| Formula | Space group | System | lab value | Functional | Result |
|---|---|---|---|---|---|
| GdFeO3-type SrRuO3 | - | - | a = 5.532, b = 7.849, c = 5.572 Å (synchrotron powder X-ray diffraction, on the paper's own axes), density 6.484 g/cm³ (orthorhombic) | r2SCAN | cell parameter a 5.527 Å; b-axis lattice constant 7.851 Å; lattice parameter c 5.567 Å; ρ 6.508 g/cm³; mean nearest-neighbor separation 2.086 Å; shortest center-to-vertex distance in the Ru coordination polyhedron 1.986 Å |
| platinum palladium silicide (Pt3PdSi4) | Pm | -0.8% biaxial strain parallel to (001) | - | PBE | cell parameter a 5.602 Å; b-axis lattice constant 3.564 Å; lattice parameter c 6.078 Å; ρ 11.00 g/cm³; mean nearest-neighbor separation 2.439 Å; shortest center-to-vertex distance in the Pd coordination polyhedron 2.441 Å |
| PtCo3Si4 | Amm2 | - | - | PBEsol | cell parameter a 3.431 Å; b-axis lattice constant 5.655 Å; lattice parameter c 9.689 Å; ρ 8.554 g/cm³; mean nearest-neighbor separation 2.334 Å; shortest center-to-vertex distance in the Si coordination polyhedron 2.302 Å |
| HfZrN2 | P4/mmm | -1.5% uniaxial strain along [110] | - | PBE | cell parameter a 3.210 Å; lattice parameter c 4.577 Å; ρ 10.49 g/cm³; mean nearest-neighbor separation 2.250 Å; shortest center-to-vertex distance in the N coordination polyhedron 2.250 Å; largest N–ligand distance in the first coordination shell 2.290 Å |
| AgIn intermetallic | P-6m2 | uniaxial strain ε = +1.5% along [11-20] | - | PBE | cell parameter a 3.244 Å; lattice parameter c 4.673 Å; ρ 8.593 g/cm³; mean nearest-neighbor separation 2.994 Å; shortest center-to-vertex distance in the Ag coordination polyhedron 2.994 Å; largest Ag–ligand distance in the first coordination shell 3.296 Å |
| CoNi3Ge2Si2 | Pm | uniaxial strain ε = +1.5% along [010] | - | PBEsol | cell parameter a 5.205 Å; b-axis lattice constant 3.327 Å; lattice parameter c 5.715 Å; ρ 7.323 g/cm³; mean nearest-neighbor separation 2.285 Å; shortest center-to-vertex distance in the Co coordination polyhedron 2.278 Å |
| CaZn3O4 | Amm2 | +1% biaxial strain in the (010) plane | - | r2SCAN | cell parameter a 3.416 Å; b-axis lattice constant 7.766 Å; lattice parameter c 8.339 Å; ρ 4.508 g/cm³; mean nearest-neighbor separation 1.994 Å; shortest center-to-vertex distance in the O coordination polyhedron 1.947 Å |
| ordered TiSi0.5Ge0.5 | P-6m2 | - | - | PBEsol | cell parameter a 3.477 Å; lattice parameter c 6.462 Å; ρ 4.822 g/cm³; mean nearest-neighbor separation 2.566 Å |
| MoCrGe2S2 | P2/m | -3% biaxial strain in the (001) plane | - | PBEsol | cell parameter a 5.862 Å; b-axis lattice constant 2.735 Å; lattice parameter c 6.261 Å; ρ 5.966 g/cm³; mean nearest-neighbor separation 2.351 Å; shortest center-to-vertex distance in the S coordination polyhedron 2.225 Å |
| lithium iron phosphide (LiFeP) | P4/nmm | uniaxial strain ε = +1.5% along [001] | unstrained LiFeP (tetragonal Cu2Sb type, P4/nmm): a = 3.694, c = 6.045 Å (powder X-ray diffraction) | r2SCAN | cell parameter a 3.663 Å; lattice parameter c 5.930 Å; ρ 3.914 g/cm³; mean nearest-neighbor separation 2.352 Å; shortest center-to-vertex distance in the Li coordination polyhedron 2.677 Å; largest Li–ligand distance in the first coordination shell 2.751 Å |
| lead bismuth niobium oxide (Pb2BiNbO6) | P4/mmm | - | - | PBEsol | cell parameter a 4.217 Å; lattice parameter c 8.412 Å; ρ 9.015 g/cm³; mean nearest-neighbor separation 2.221 Å |
| ordered Mg0.125Cd0.5Zn0.375O | Pm | uniaxial strain ε = -1.2% along [001] | - | r2SCAN | cell parameter a 8.174 Å; b-axis lattice constant 3.409 Å; lattice parameter c 8.044 Å; ρ 5.936 g/cm³; mean nearest-neighbor separation 2.026 Å; shortest center-to-vertex distance in the Zn coordination polyhedron 1.957 Å |
| EuB2Si2 | I4/mcm | - | - | PBE+U | cell parameter a 6.673 Å; lattice parameter c 7.894 Å |
| SrInAs | P3m1 | - | - | PBEsol | cell parameter a 4.286 Å; lattice parameter c 5.488 Å; ρ 5.274 g/cm³; mean nearest-neighbor separation 2.875 Å |
| GaAlNP | Pmm2 | uniaxial strain ε = -1.5% along [100] | - | PBEsol | cell parameter a 3.436 Å; b-axis lattice constant 3.530 Å; lattice parameter c 4.940 Å; ρ 3.926 g/cm³; mean nearest-neighbor separation 2.056 Å; shortest center-to-vertex distance in the Al coordination polyhedron 1.948 Å |
| HgZnSiSe2S2 | P-4 | - | - | PBEsol | cell parameter a 5.303 Å; lattice parameter c 11.33 Å; ρ 5.380 g/cm³; mean nearest-neighbor separation 2.293 Å; shortest center-to-vertex distance in the Se coordination polyhedron 2.292 Å; largest Se–ligand distance in the first coordination shell 2.636 Å |
| mercury indium arsenide (Hg2InAs) | P6_3/mmc | 2 GPa | - | PBEsol | cell parameter a 4.679 Å; lattice parameter c 9.988 Å; ρ 10.36 g/cm³; mean nearest-neighbor separation 2.847 Å; average Hg-site bond length (11 nearest neighbors) 3.226 Å |
| lanthanum scandium aluminum oxide (La2ScAlO6) | P4/mmm | 20 GPa | - | PBE | cell parameter a 3.847 Å; lattice parameter c 7.575 Å; ρ 6.601 g/cm³; mean nearest-neighbor separation 2.029 Å; shortest center-to-vertex distance in the Al coordination polyhedron 1.783 Å; largest Al–ligand distance in the first coordination shell 1.924 Å |
| PtCuAl4 | I422 | - | - | PBE | cell parameter a 6.123 Å; lattice parameter c 5.012 Å; ρ 6.479 g/cm³; mean nearest-neighbor separation 2.589 Å |
| Hf2ZrVSe8 | P-3m1 | - | - | PBE+D3(BJ) | cell parameter a 3.649 Å; lattice parameter c 23.83 Å; ρ 6.834 g/cm³; mean nearest-neighbor separation 2.631 Å; shortest center-to-vertex distance in the Se coordination polyhedron 2.543 Å; largest Se–ligand distance in the first coordination shell 2.669 Å |
| pre-perovskite PbTiO3 | I4/m | - | a = 12.385, c = 3.82 Å (293 K, diffraction); PbTiO3 (tetragonal, P4mm): density 7.999 g/cm³ (single crystal) | PBEsol | cell parameter a 12.39 Å; lattice parameter c 3.772 Å; ρ 6.955 g/cm³; mean nearest-neighbor separation 1.916 Å; shortest center-to-vertex distance in the Ti coordination polyhedron 1.770 Å; largest Ti–ligand distance in the first coordination shell 1.948 Å |
| MnP-type WP | Pnma | - | a = 5.732, b = 3.249, c = 6.225 Å (single crystal, 120 K, single-crystal XRD, on the paper's own axes), density 12.365 g/cm³ (X-ray) | PBE | cell parameter a 5.755 Å; b-axis lattice constant 3.270 Å; lattice parameter c 6.252 Å; ρ 12.13 g/cm³; mean nearest-neighbor separation 2.475 Å; shortest center-to-vertex distance in the P coordination polyhedron 2.475 Å |
| ordered NaAgSe0.25S0.25Te0.5 | I4mm | +3.6% biaxial strain parallel to (001) | - | r2SCAN | cell parameter a 6.366 Å; lattice parameter c 14.22 Å; ρ 5.126 g/cm³; mean nearest-neighbor separation 2.850 Å; shortest center-to-vertex distance in the Ag coordination polyhedron 2.715 Å; largest Ag–ligand distance in the first coordination shell 3.282 Å |
| TaNbSb2O10 | Pm | +2.4% biaxial strain in the (001) plane | - | PBEsol | cell parameter a 6.914 Å; b-axis lattice constant 3.915 Å; lattice parameter c 7.691 Å; ρ 5.698 g/cm³; mean nearest-neighbor separation 1.949 Å; shortest center-to-vertex distance in the Nb coordination polyhedron 1.871 Å |